First-principles data

compound & symmetry & method & volume [Å³ per atom] & experiment \\
\hline
monoclinic AuSr₃Ge₃ & #12 & DFT-r2SCAN & 27 & - \\
monoclinic SnPd₂Mg₈ & #12 & DFT-r2SCAN & 21 & - \\
CrV2Se4S2 & P3m1 & r2SCAN+rVV10 & 20 & - \\
cubic InCu₆Y₁₂ & #204 & DFT-r2SCAN & 25 & - \\
tetragonal UCuBa₂O₆ & #87 & r2SCAN+U & 15 & - \\
hexagonal CuNa₂Cs₃As₂ & #194 & r2SCAN+rVV10 & 34 & - \\
tetragonal PdRuSr₂N & #123 & DFT-r2SCAN & 21 & - \\
monoclinic Ni₂Co₄La₃ & #12 & DFT-r2SCAN & 20 & - \\
Fe9Ti3O16 & P-1 & r2SCAN+U & 11 & - \\
orthorhombic Mn₂C & #58 & DFT-r2SCAN & 11 & - \\
monoclinic ordered TlI₀.₇₅Br₀.₂₅ & #13 & r2SCAN+rVV10 & 41 & - \\
hexagonal AmRbS₂ & #194 & r2SCAN+rVV10 & 28 & - \\
orthorhombic TiBaAs₂ & #63 & r2SCAN+rVV10 & 26 & - \\
Ti3GaC & Pm-3m & DFT-r2SCAN & 14 & - \\
orthorhombic Co₂LaSiC & #63 & DFT-r2SCAN & 14 & - \\
In2TiCl5 & Cm & r2SCAN+U+rVV10 & 31 & - \\
rhombohedral Ir₆RuLa₁₂ & #148 & DFT-r2SCAN & 30 & - \\
monoclinic SrP₇ & #14 & DFT-r2SCAN & 22 & - \\
rhombohedral Mg₃Sb₂ (trimagnesium diantimonide) & #167 & r2SCAN+rVV10 & 27 & Mg3Sb2 (P-3m1): volume 26.18 Å³/atom (diffraction) \\
cubic CrMo₂Ti & #216 & DFT-r2SCAN & 15 & - \\
CoBe & Pm-3m & DFT-r2SCAN & 9 & volume 8.85 Å³/atom (diffraction) \\
HfNb6Sn6 & P6/mmm & DFT-r2SCAN & 21 & - \\
triclinic C₃₂H₃₂N₆O₂ & #2 & r2SCAN+rVV10 & 9 & - \\
tetragonal PtRuTa₂ & #139 & DFT-r2SCAN & 16 & - \\
tetragonal Ra₄RbF₁₀ & #139 & DFT-r2SCAN & 22 & - \\
Y6InSi2 & Immm & DFT-r2SCAN & 27 & - \\
orthorhombic PtY₂La & #62 & DFT-r2SCAN & 30 & - \\
trigonal Ca₂H₃Cl & #164 & DFT-r2SCAN & 14 & - \\
rhombohedral Cr₈Cu₃GeS₁₆ & #160 & DFT-r2SCAN & 17 & - \\
VNi14Sb & P4/mmm & DFT-r2SCAN & 11 & - \\
rhombohedral AgSr₂Si & #160 & r2SCAN+rVV10 & 34 & - \\
orthorhombic Ga₅Sc₆Sb & #65 & DFT-r2SCAN & 19 & - \\